* intermetallic Gd₂Rh₃Al [#166], P = 7.5 GPa: rVV10+U DOS near E_F (about ±0.2 eV) 0.453 states/eV per atom, spin polarisation near the Fermi level 12.99 %, largest single-site spin moment (m_max) 7.129 μ_B
* Sc₂LuMg₃N₃O₃ [#12]: DFT (PBEsol) reciprocal of the direction-averaged inverse hole effective mass 0.253 m₀, Voigt–Reuss–Hill shear modulus 136.6 GPa, Young's modulus (Voigt–Reuss–Hill average) 326.0 GPa, ν_VRH 0.194, polycrystalline longitudinal sound velocity 8.131 km s⁻¹
* IrSe2 [P42/mnm]: MACE-MPA-0 (machine-learned potential) cell volume per atom 21.3 Å3/atom [expt.: IrSe2 (Pnma): volume = 19.35 Å³/atom (diffraction)]
* intermetallic RuIrCo [#25]: PET-OMat-S (machine-learned potential) cell volume per atom 13.1 Å3/atom
* ordered Nb₂W₂.₅Mo₀.₅ [#123], [100] axis strained uniaxially by -1.6%: r2SCAN meta-GGA cell parameter along the c axis 16.17 Å, calculated density 13.95 g/cm3, mean nearest-neighbour distance 2.770 Å, minimum distance from W to its nearest neighbors 2.745 Å, longest W–X distance (X = first-shell neighbor) 3.262 Å, ⟨ε_⊥⟩ 0.452 %
* C₁₂H₁₂CrO₆ [#146], P = 1.5 GPa: r2SCAN+D3(BJ) cell volume per atom 8.9 Å3/atom [expt.: C12H12CrO6 (R3) at ambient pressure: volume = 10.30 Å³/atom (293 K, diffraction)]
* germanium carbide [#156], P = 2 GPa: LMBJ computed electronic band gap 2.70 eV
* davemaoite (calcium metasilicate) [#221], P = 3 GPa: N12 cell volume per atom 8.8 Å3/atom [expt.: CaSiO3 (P-1) at ambient pressure: volume = 13.36 Å³/atom (diffraction)]
* Mg6SnAl [P4/mmm], on the lattice of Mg6GaAl: HSE06 hybrid DFT computed electronic band gap 0.00 eV
* cotunnite hafnium oxide [#62], (001) plane strained biaxially by +3%: GLLB-SC reciprocal of the direction-averaged inverse hole effective mass 1.003 m₀
* carbon dioxide [#166]: HSE06+D3 elastic tensor component C13 -0.01 GPa, elastic tensor component C33 14.95 GPa, elastic tensor component C44 2.42 GPa, ν_VRH 0.243 [expt.: CO2 (Pa-3): Poisson's ratio = 0.26 (80 K)]
* platinum gold selenide (PtAuSe₂) [#10]: MACE-MPA-0 (machine-learned potential) Voigt–Reuss–Hill shear modulus 14.14 GPa, Young's modulus (Voigt–Reuss–Hill average) 39.56 GPa, ν_VRH 0.399, polycrystalline longitudinal sound velocity 2.929 km s⁻¹, transverse sound velocity v_t of the polycrystalline aggregate 1.202 km s⁻¹, elastic Debye temperature θ_D 141.8 K
* titanium tantalum vanadium carbide (Ti₂TaV₃C₄) [#164]: mBEEF (remark: doubtful: it includes the strain energy of another functional's geometry) formation energy per atom -0.51 eV/atom
* ordered WReS₂.₅Te₁.₅ [#156], (0001) plane strained biaxially by -1%: revTPSS DOS near E_F (about ±0.4 eV) 0.333 states/eV per atom
* PtNiCo₂W₂Ti₂ [#65]: SevenNet-0 (machine-learned potential) bulk modulus K 238 GPa
* intermetallic Ni₂Cu₃Pt₃Al₂ [#6], cell parameters taken from Ni₂Cu₃Ag₃Al₂: r2SCAN meta-GGA DOS near E_F (about ±0.2 eV) 0.513 states/eV per atom, spin polarisation near the Fermi level -23.99 %, largest single-site spin moment (m_max) 0.910 μ_B
* Pb3P2Se6 [P-3], -2% uniaxial strain along [1-100]: MS1 computed direct band gap 1.563 eV
* intermetallic V₇Mo [#123]: DFT (PBEsol) computed electronic band gap 0.00 eV
* UGa2 [P6/mmm]: DFT (PBEsol) (remark: doubtful: the cell's symmetry or starting geometry may have kept it from a lower structure) net magnetic moment μ 0.69 Bohr magnetons per atom [expt.: saturation moment per atom = 1.023 μB (4.2 K, saturation magnetization along the easy a axis)]
* V2Fe3Sn3 [Pmmm]: r2SCAN meta-GGA (remark: doubtful: it includes the strain energy of another functional's geometry) formation energy per atom 0.21 eV/atom
* Rb4AgI5 [Immm], on the lattice of Rb4KI5: TPSSh computed electronic band gap 3.10 eV
* zirconium iridium silicide (ZrIrSi) [#62]: r2SCAN meta-GGA cell volume per atom 16.0 Å3/atom
* ordered KTa₀.₇₅Nb₀.₂₅O₃ [#229]: MACE-MPA-0 (machine-learned potential) polycrystalline longitudinal sound velocity 7.150 km s⁻¹, transverse sound velocity v_t of the polycrystalline aggregate 4.206 km s⁻¹, elastic Debye temperature θ_D 587.9 K
* Sr₂BO₃Br [#150]: MACE-MPA-0 (machine-learned potential) cell volume per atom 22.7 Å3/atom
* Fe3CoNi8 [Cmmm]: PET-OMat-S (machine-learned potential) (remark: without LO-TO splitting) highest phonon wavenumber at q = 0 (without LO–TO splitting) 279 1/cm
* AlGaMgS₃Se [#8]: MACE-MPA-0 (machine-learned potential) transverse sound velocity v_t of the polycrystalline aggregate 2.660 km s⁻¹, elastic Debye temperature θ_D 307.4 K
* Na2AgAuTe2 [Pmmn]: DFT (PBEsol) cell volume per atom 25.9 Å3/atom
* intermetallic Ag₅Pd₃ [#10], cell parameters taken from Ag₅Cu₃: AM05 DOS near E_F (about ±0.2 eV) 0.382 states/eV per atom
* intermetallic Mn₅In [#65]: DFT (PBEsol) (remark: without LO-TO splitting) highest phonon wavenumber at q = 0 (without LO–TO splitting) 315 1/cm
* NbMo₃CN₂ [#44]: DFT (PBEsol) DOS near E_F (about ±0.2 eV) 0.501 states/eV per atom
* intermetallic Ti₂RhAl₂ [#160]: SevenNet-0 (machine-learned potential) (remark: without LO-TO splitting) highest phonon wavenumber at q = 0 (without LO–TO splitting) 373 1/cm
* C49 zirconium disilicide, +2.25% [100] uniaxial strain, lateral dimensions fixed: r2SCAN meta-GGA mean nearest-neighbour distance 2.592 Å, minimum distance from Zr to its nearest neighbors 2.749 Å, longest Zr–X distance (X = first-shell neighbor) 3.011 Å